Formula  Space group  Theory  Total (electronic + ionic) dielectric constant  experiment
CuPt-ordered InGaAs2  R3m  HSEsol  14.1  -
YBiO₄  P2₁/c  r2SCANh  18.0  -
tricalcium aluminate  P2₁  r2SCANh  13.2  Ca3Al2O6 (Pa-3): static permittivity = 14.5 (ceramic, microwave frequency, sintered at 1425 C)
CsSbS₂  P2₁/c  r2SCAN meta-GGA  15.2  -
cassiterite (stannic oxide)  -  r2SCANh  10.7  static permittivity = 9 (ceramic)
calcium metaborate(I)  -  r2SCAN0  6.9  -
nitronium tetranitratoaurate  P2₁/c  r2SCANh  4.5  -
Na₂Zr(OH)₆  P3̄  r2SCAN+rVV10  7.2  -
K₃V₃O₈  P3̄m1  r2SCAN, with HSE06's ε∞  10.7  -
CF-type monocalcium aluminate  -  r2SCAN meta-GGA  11.1  -
SrLu2O4  Cmcm  PBE0  17.2  -
LaMoO₄  C2/c  r2SCAN+U, with HSE06's ε∞  23.6  -
Mg₂HgTe₃  Cc  r2SCAN meta-GGA  10.8  -
AgTeO₃  P2₁/m  r2SCAN meta-GGA  24.8  -
InAlTe3  Cc  HSEsol  11.2  -
monoclinic lanthanum tantalate  -  HSE06 hybrid DFT  48.1  static permittivity = 21.2 (monoclinic P21/c, ceramic, 300 K, infrared reflectivity fit)
ScV2O6  Cm  r2SCAN+U, with HSE06's ε∞  15.5  -
magnesium hafnate  R3c  r2SCAN meta-GGA  16.2  -